Crystal & Symmetry & Case & Method & Result & measured \\
\hline
CsGeTaS5 & P-1, no. 2 & - & r2SCAN+rVV10 & D_calc 4.38 g cm⁻³; signed distance to the hull of all other phases (positive above) -21 meV atom⁻¹; cohesive energy per atom 4.60 eV/atom & density 4.363 g/cm³ (triclinic, calculated from X-ray cell) \\
YNiSi3 & Cmmm, no. 65 & - & r²SCAN & rigidity modulus 94 GPa; E 227 GPa & - \\
NaLiBe2F6 & C2/c, no. 15 & gap: G0W0, wavelength: 157, thickness: 500 & G0W0@r2SCAN & theoretical G₀W₀ quasiparticle gap to which the spectrum is aligned 13.38 eV & - \\
YS2 & P4/nmm, no. 129 & - & r²SCAN & mean atomic volume 19.8 A^3/atom & - \\
RbSrAs & F-43m, no. 216 & - & HSE06 & mean atomic volume 38.9 A^3/atom & - \\
GaTeI & Pnnm, no. 58 & - & r2SCAN+rVV10 & CBM effective mass 0.41 m0 & - \\
VCrH3 & Cmme & - & r²SCAN & D_calc 4.66 g cm⁻³; cohesive energy per atom 3.14 eV/atom; Fermi-level density of states 0.321 per eV per atom & - \\
orthorhombic ZnGeN2 & - & - & r2SCAN+rVV10 & mean atomic volume 11.3 A^3/atom & volume 11.40 Å³/atom (diffraction) \\
CuAl2Se3I & Cm, no. 8 & - & GGA-PBEsol & E_f -0.64 eV/atom & - \\
LuPd2Sb & Fm-3m, no. 225 & - & r²SCAN & theoretical energy band gap 0.00 eV & - \\
NaAgIn4Bi & P4/mmm, no. 123 & - & r2SCAN+rVV10 & mean atomic volume 25.6 A^3/atom & - \\
LiTc3Pt2 & P-6m2, no. 187 & - & PBEsol with the coupling to phonons & Sommerfeld coefficient 23.74 mJ/(mol K²) & - \\